{"compound": "Pb8SSe5Te2", "space_group": "No. 22", "method": "TASK", "calculated E_gap [eV]": 1.26}
{"compound": "Al3GaO4", "space_group": "C2", "system": "+2% biaxial strain in the (001) plane", "method": "vdW-DF", "orientationally averaged effective hole mass (harmonic average) [m_e]": 1.364}
{"compound": "Al2Fe9Pt", "space_group": "No. 164", "system": "in the unit cell of Fe9Al2In", "method": "PET-OMat-S (machine-learned potential)", "bulk modulus B0 [GPa]": 130}
{"compound": "Ga2IrSr2", "space_group": "No. 12", "method": "MACE-MPA-0 (machine-learned potential)", "softest optical mode frequency at q = 0 (negative if unstable) [cm^-1]": 47.75}
{"compound": "Lu3AlTe6", "space_group": "R-3", "method": "DFT-PBEsol", "ΔHf [eV atom⁻¹]": -1.02}
{"compound": "Cu5Ni3", "space_group": "No. 65", "method": "SevenNet-0 (machine-learned potential)", "Voigt–Reuss–Hill shear modulus [GPa]": 47.51, "Young's modulus (Voigt–Reuss–Hill average) [GPa]": 129.6, "Poisson's ratio (Voigt–Reuss–Hill average)": 0.364, "longitudinal wave speed cL in a polycrystal [km/s]": 4.986, "transverse wave speed cT in a polycrystalline solid [km/s]": 2.303, "θD^el [K]": 342.8}
{"compound": "AuIr3Y4", "space_group": "No. 123", "system": "under uniaxial strain of +3% in the [100] direction, other dimensions fixed", "method": "DFT-r2SCAN", "strain-induced change in total energy [meV atom⁻¹]": 9.142, "uniaxial stress σ (positive in tension) [GPa]": 4.212}
{"compound": "Cs2CrClBr5", "space_group": "I4mm", "system": "spins alternating (001) planes", "method": "DFT-r2SCAN", "DOS within ~0.4 eV of EF [states/eV per atom]": 1.063, "largest single-site spin moment (m_max) [Bohr magnetons]": 2.836, "energy relative to the FM-initialized state [meV per Cr atom]": -0.68}
{"compound": "NaMgSbCl6", "space_group": "P312", "method": "DFT-r2SCAN", "ΔHf [eV atom⁻¹]": -1.62}
{"compound": "IrNaS2", "space_group": "No. 164", "method": "vdW-DF-cx", "average volume per atom [Å³/atom]": 18.1}
{"compound": "Al2LuPd5", "space_group": "No. 139", "method": "DFT-PBEsol", "average volume per atom [Å³/atom]": 15.1}
{"compound": "InS", "space_group": "No. 194", "method": "DD-r²SCANH", "calculated minimum direct energy gap [eV]": 2.193, "observed": "InS (orthorhombic, Pnnm): smallest direct gap = 2.58 eV (single crystal, 10 K, optical absorption)"}
{"compound": "LaGaO3", "space_group": "Imma", "method": "HSE03", "calculated E_gap [eV]": 4.92, "observed": "LaGaO3 (Pnma): band gap = 4.4 eV"}
{"compound": "InPt3", "space_group": "No. 139", "method": "DFT-r2SCAN", "bulk modulus B0 [GPa]": 214}
{"compound": "Pd3Cd", "space_group": "P63/mmc", "method": "OFR2", "ΔHf [eV atom⁻¹]": -0.24}
{"compound": "As3Li4PSr4", "space_group": "No. 6", "system": "at 2 GPa", "method": "BEEF-vdW", "orientationally averaged effective hole mass (harmonic average) [m_e]": 0.338}
{"compound": "Nb3TeSe5", "space_group": "Cm", "method": "PBEsol+DMFT", "long-time d-shell moment in the paramagnet (maximum over sites) [Bohr magnetons]": 0.150, "largest instantaneous d-electron local moment [Bohr magnetons]": 1.712, "quasiparticle mass enhancement 1/Z": 1.094}
{"compound": "hexagonal close-packed Ar", "method": "r²SCANh", "calculated E_gap [eV]": 10.29, "observed": "Ar (solid, Fm-3m): band gap = 14.16 eV"}
{"compound": "MoPSb", "space_group": "No. 36", "system": "(100) plane strained biaxially by -2.4%, remaining dimensions unchanged", "method": "DFT-r2SCAN", "DOS within ~0.2 eV of EF [states/eV per atom]": 0.196, "strain-induced change in total energy [meV atom⁻¹]": 24.81, "average in-plane stress (tensile positive) [GPa]": -9.628}
{"compound": "CuNaPRb", "space_group": "No. 11", "method": "DFT-PBEsol", "remark": "doubtful", "orientationally averaged effective hole mass (harmonic average) [m_e]": 1.531}
{"compound": "B3N2P", "space_group": "No. 42", "method": "r²SCAN+D3(BJ)", "average volume per atom [Å³/atom]": 11.5}
{"compound": "Ba2GeSe4", "space_group": "No. 11", "method": "DFT-HSE06", "calculated minimum direct energy gap [eV]": 2.482}
{"compound": "MoSnPtTe6", "space_group": "Cm", "method": "MACE-MPA-0 (machine-learned potential)", "softest optical mode frequency at q = 0 (negative if unstable) [cm^-1]": 36.11}
{"compound": "chalcopyrite CuGaTe2", "space_group": "I-42d", "system": "+1% uniaxial strain along [110]", "method": "PET-OMat-S (machine-learned potential)", "strain-induced change in total energy [meV atom⁻¹]": 0.586, "uniaxial stress σ (positive in tension) [GPa]": 0.648}
{"compound": "C4H10N2S4", "space_group": "P21/c", "system": "+1.5% shear strain between [010] and [001]", "method": "r²SCAN+D4", "orientationally averaged effective hole mass (harmonic average) [m_e]": 1.336}
{"compound": "CdPbSe3Sn", "space_group": "No. 107", "system": "in the unit cell of PbSnZnSe3", "method": "DFT-HSE06", "DOS within ~0.2 eV of EF [states/eV per atom]": 0.036}
{"compound": "EuNi5", "space_group": "No. 191", "method": "PBEsol+SOC", "net magnetic moment μ [μB per atom]": 0.78}
{"compound": "C14H14N4O6", "space_group": "No. 2", "system": "[100] axis strained uniaxially by +3%", "method": "r²SCAN+D3(BJ)", "strain-induced change in total energy [meV atom⁻¹]": 0.265, "uniaxial stress σ (positive in tension) [GPa]": 0.295}
{"compound": "Sn3GeO8", "space_group": "Immm", "system": "-2.4% biaxial strain in the (001) plane", "method": "DFT-r2SCAN", "absorption edge at α = 10 μm⁻¹ [eV]": 4.471, "reflectance at 589 nm [%]": 10.88, "refractive index n (λ = 589 nm)": 1.984, "optical constant k at λ = 589 nm": 0.000, "refractive index n (λ = 193 nm)": 2.202, "optical constant k at λ = 193 nm": 0.308}
{"compound": "CdF6Zr", "space_group": "No. 163", "system": "(0001) plane strained biaxially by -1.5%, remaining dimensions unchanged", "method": "DFT-HSE06", "average nearest-neighbor distance ⟨dNN⟩ [Å]": 2.041, "shortest Cd nearest-neighbour distance [Å]": 2.240, "longest Cd bond length in the first coordination shell [Å]": 2.240}
{"compound": "MgCr5O8", "space_group": "F-43m", "method": "PBEsol+SOC", "net magnetic moment μ [μB per atom]": 1.14}
{"compound": "Ba2HfOS3", "space_group": "No. 71", "system": "+1% (001) biaxial strain", "method": "evGW0@r²SCAN", "calculated minimum direct energy gap [eV]": 3.265}